How well do first-principles methods describe cryolite-type Na3YCl6?

Volume: calculated: PBE 26.3 Å³/atom | expt.: 25.23 Å³/atom (293 K, diffraction)